{"compound": "rhombohedral CaAu2Al", "space_group": "R-3m", "method": "r2SCAN meta-GGA", "phonon-limited in-plane resistivity ρ_ab at room temperature [μΩ·cm]": 8.495, "phonon-induced electrical resistivity in the c direction at room temperature [μΩ·cm]": 39.01, "EPC constant λ": 0.488, "electronic mean free path ℓ at room temperature [nm]": 9.541}
{"compound": "triclinic AgGaTe2", "space_group": "P1", "experiment": "AgGaTe2 (I-42d): volume = 29.51 Å³/atom (diffraction)", "method": "r2SCAN meta-GGA", "V/N [Å^3/atom]": 32.1}
{"compound": "rhombohedral GaAlSe3", "space_group": "R3c", "method": "r2SCAN meta-GGA", "c13 [GPa]": 43.12, "c33 [GPa]": 143.9, "c44 [GPa]": 24.70, "Poisson's ratio (Hill)": 0.315, "v_L (polycrystal) [km/s]": 4.857, "transverse acoustic velocity v_T in polycrystalline form [km/s]": 2.526}
{"compound": "tetragonal VFePt2", "space_group": "P4/mmm", "method": "PET-OMat-S (machine-learned potential)", "remark": "without LO-TO splitting", "highest phonon wavenumber at q = 0 (without LO–TO splitting) [1/cm]": 207}
{"compound": "tetragonal ordered Zr0.5Ti0.5Au4", "space_group": "P4/m", "method": "PET-OMat-S (machine-learned potential)", "min. optical phonon freq. at Γ (imag. as negative) [1/cm]": 53.20}
{"compound": "hexagonal PbO", "space_group": "P6_3mc", "experiment": "PbO (P4/nmm): volume = 19.67 Å³/atom (182 K, diffraction)", "method": "vdW-DF2", "V/N [Å^3/atom]": 24.1}
{"compound": "triclinic KSnS3", "space_group": "P-1", "method": "DFT-LDA", "V/N [Å^3/atom]": 25.0}
{"compound": "SrPtZn", "space_group": "P63/mmc", "system": "on the lattice of BaPtZn", "method": "r2SCAN meta-GGA", "min. optical phonon freq. at Γ (imag. as negative) [1/cm]": 43.35, "phonon-limited in-plane resistivity ρ_ab at room temperature [μΩ·cm]": 9.896, "phonon-induced electrical resistivity in the c direction at room temperature [μΩ·cm]": 19.90, "EPC constant λ": 0.264, "electronic mean free path ℓ at room temperature [nm]": 14.90}
{"compound": "orthorhombic MnBi2", "space_group": "Pnnm", "system": "at the lattice parameters of MnSb2", "method": "r2SCAN meta-GGA", "net magnetic moment μ [Bohr magnetons per atom]": 0.70}
{"compound": "trigonal ZrHf2SSe5", "space_group": "P3m1", "method": "r2SCAN+D3(BJ)", "remark": "without LO-TO splitting", "highest phonon wavenumber at q = 0 (without LO–TO splitting) [1/cm]": 304}
{"compound": "tetragonal In4SbPBi2", "space_group": "I-4", "system": "+3% (001) biaxial strain", "method": "BLYP", "remark": "without LO-TO splitting", "highest phonon wavenumber at q = 0 (without LO–TO splitting) [1/cm]": 233}
{"compound": "monoclinic Cu2HgSiSTe2Se", "space_group": "Cm", "method": "PET-OMat-S (machine-learned potential)", "V/N [Å^3/atom]": 25.1}
{"compound": "Sn5GeSiC3", "space_group": "Cm", "method": "DFT (PBEsol)", "V/N [Å^3/atom]": 19.9}
{"compound": "monoclinic WTlOBr4", "space_group": "C2/m", "method": "r2SCAN meta-GGA", "calculated energy gap [eV]": 0.00}
{"compound": "triclinic MnCoPtNi", "space_group": "P-1", "method": "r2SCAN meta-GGA", "calculated energy gap [eV]": 0.00}
{"compound": "Mg2ZnAs2", "space_group": "P3m1", "method": "HSE06 hybrid DFT", "calculated E_g^dir [eV]": 1.448}
{"compound": "TaZrV2N4", "space_group": "Pmm2", "method": "MACE-MPA-0 (machine-learned potential)", "G_Hill [GPa]": 102.3, "VRH Young's modulus [GPa]": 275.0, "Poisson's ratio (Hill)": 0.344, "v_L (polycrystal) [km/s]": 7.057, "transverse acoustic velocity v_T in polycrystalline form [km/s]": 3.439, "Θ_D (elastic) [K]": 528.3}
{"compound": "trigonal BaSrSeSO8", "space_group": "P3m1", "system": "-0.5% (10-10) biaxial strain", "method": "r2SCAN meta-GGA", "V/N [Å^3/atom]": 17.7}
{"compound": "monoclinic MgPb3S4", "space_group": "C2/m", "method": "r2SCAN meta-GGA", "V/N [Å^3/atom]": 24.5}
{"compound": "triclinic SiGe3N4O2", "space_group": "P1", "method": "HSE06+BSE", "BSE refractive index at 589 nm": 2.050}
{"compound": "monoclinic PbSi3C3Sn", "space_group": "Pm", "method": "DFT (PBEsol)", "remark": "without LO-TO splitting", "highest phonon wavenumber at q = 0 (without LO–TO splitting) [1/cm]": 840}
{"compound": "cubic TlRbSe", "space_group": "F-43m", "method": "PBEsol+SOC", "calculated E_g^dir [eV]": 1.540}
{"compound": "monoclinic InGa3P3Sb", "space_group": "Pm", "system": "+6.75% shear deformation between [010] and [100]", "method": "PBE0", "calculated E_g^dir [eV]": 1.133, "strain energy per atom [meV atom⁻¹]": 15.34, "shear stress τ [GPa]": 3.080}
{"compound": "Hg5Zn2Se7", "space_group": "I-4m2", "method": "Stillinger-Weber (force field)", "remark": "without LO-TO splitting", "highest phonon wavenumber at q = 0 (without LO–TO splitting) [1/cm]": 303}
{"compound": "tetragonal Ta2Mo2GeSi", "space_group": "P4mm", "method": "LAK", "V/N [Å^3/atom]": 16.4}
{"compound": "half-Heusler ZrIrSb", "method": "HSE06 hybrid DFT", "V/N [Å^3/atom]": 20.9}
{"compound": "TiNbMoZn", "space_group": "P4mm", "method": "HSE06 hybrid DFT", "K_0 [GPa]": 159}
{"compound": "cubic NbRuP", "space_group": "F-43m", "method": "r2SCAN meta-GGA", "electron effective mass [m_0]": 0.29}
{"compound": "rhombohedral Pb2Sn2S3Se", "space_group": "R-3m", "system": "-4.5% strain along the [0001] axis, no transverse cell relaxation", "method": "MACE-MPA-0 (machine-learned potential)", "min. optical phonon freq. at Γ (imag. as negative) [1/cm]": 40.25}
{"compound": "SiO2", "space_group": "C2221", "experiment": "SiO2 (phase not stated): static permittivity = 3.9", "method": "r2SCAN meta-GGA", "static dielectric constant": 3.8}
{"compound": "orthorhombic Rb2VCl3F", "space_group": "Immm", "system": "under uniaxial strain of +2.4% in the [001] direction", "method": "DFT (PBEsol)", "remark": "not the ground state; without LO-TO splitting", "highest phonon wavenumber at q = 0 (without LO–TO splitting) [1/cm]": 349}
{"compound": "rhombohedral Rb2AuCl", "space_group": "R-3m", "method": "GAM", "min. optical phonon freq. at Γ (imag. as negative) [1/cm]": 50.17, "relative permittivity ε_r (electronic contribution, averaged over directions)": 2.947, "directionally averaged long-wavelength refractive index": 1.717, "Δn (n_e − n_o)": -0.072}